Calculated properties

LDA gives the (001) facet of MoP$_4$ [C2/c, No. 15] (8.2 Å film) a workfunction of 5.24 eV.
PBEsol gives the (100) facet of Th$_2$Ga [I4/mcm, No. 140] (11.2 Å film) a workfunction of 3.05 eV.
AM05 gives the (110) facet of tetrataenite (FeNi) (5.2 Å film) a workfunction of 4.40 eV.
MS2 predicts that a 2D sheet of HfSeTe (remark: doubtful) has a workfunction of 4.85 eV.
PBEsol gives the (110) facet of Pd (21.9 Å film) a workfunction of 4.92 eV. As measured, it has a work function of 5.07 eV (single crystal, (110) face, recommended from several methods).
PBE predicts that the (100) surface of Sc2Ni2Sn [P4/mbm] (10.7 Å film) has a workfunction of 3.26 eV.
optB88-vdW gives the (100) facet of ordered Hf$_{0.5}$Zr$_{0.5}$Ge [Pmmn, No. 59] (6.0 Å film) a workfunction of 4.22 eV.
LDA gives the (001) facet of rock-salt InN [Fm$\bar{3}$m, No. 225] (4.7 Å film) a workfunction of 4.57 eV.
r2SCAN+D3(BJ) gives a 2D sheet of ordered Hf$_{0.5}$Ti$_{0.5}$SeTe [Pm, No. 6] (2 layers) (remark: doubtful) a workfunction of 5.02 eV.
PBE predicts that the (100) facet of alpha-ZrSi [Pnma, No. 62] (3.5 Å film) has a workfunction of 3.04 eV.
PBE+SOC predicts that the (110) facet of YScAs$_2$ [P4/mmm, No. 123] (11.2 Å film) has a workfunction of 4.09 eV.
PBEsol predicts that a (100) thin film of TiNbO$_4$ (about 13 Å thick ({110} on the underlying tetragonal axes)) has a workfunction of 4.80 eV.
RPBE gives the (100) facet of HfNi$_2$Si$_2$ [I4/mmm, No. 139] (7.5 Å film) a workfunction of 4.55 eV.
PBE gives a (110) thin film of ScRu (about 9 Å thick, with Al for the outermost Sc) a workfunction of 4.57 eV.
PBEsol predicts that the (110) surface of B2 NiAl [Pm-3m] (12.3 Å film) has a workfunction of 4.86 eV. Measurements on it find a work function of 4.81 eV (CsCl structure (B2), (110) face, photoemission low-energy cutoff).
r²SCAN gives the (001) facet of RuNiGe$_2$ [P2$_1$, No. 4] (4.7 Å film) a workfunction of 4.74 eV.